CrMo3N4 [P2/m], biaxially strained by +2% in the (001) plane by GGA-PBE (remark: doubtful) -> volume 10 Å³ per atom
C15 Au2Na by PET-MAD-S 1.6 (machine-learned potential) -> bulk modulus 74 GPa
Al4Ba [I4/mmm], biaxially strained by +3% in the (001) plane by DFT-LDA -> lattice constant a 4.611 Å, lattice constant c 10.92 Å, density 3.508 g/cm³, mean distance to the nearest neighbour 2.837 Å, shortest distance from Ba to its first shell of neighbours 3.516 Å, longest distance from Ba to its first shell of neighbours 3.573 Å [experiment: unstrained Al4Ba (I4/mmm): density 3.54 g/cm³ (X-ray density); unstrained Al4Ba (body-centred tetragonal Al4Ba type, I4/mmm): a = 4.566, c = 11.278 Å]
Hf3TiN4 [Cmmm] by GGA-PBE -> formation energy -1.9 eV per atom
cubic GeI3Rb by HSE06@PBE -> calculated band gap 0.7 eV
CoPd [P3m1], ε_[1-100] = +1.5%, uniaxial by GGA-PBEsol -> mean transverse strain -0.436 %
Sc2O2S [P63/mmc], +1.5% uniaxial strain along [1-100], other dimensions held by HSEsol -> calculated band gap 3.1 eV
Cu2La [P6/mmm] by WC -> formation energy -0.2 eV per atom
Li2O6TaV [R-3] by r2SCANh -> calculated smallest direct gap 2.520 eV
N4Nb2TaZr [Pmm2], biaxially strained by -2% in the (001) plane by GGA-PBEsol -> volume 10 Å³ per atom
S2Sn [I-42d] by DFT-LDA -> calculated smallest direct gap 1.357 eV [experiment: S2Sn (CdI2 type (C6), P-3m1): smallest direct gap 2.88 eV (direct transition, optical absorption)]
MoSTe [R3m] by DFT-LDA -> calculated band gap 0.3 eV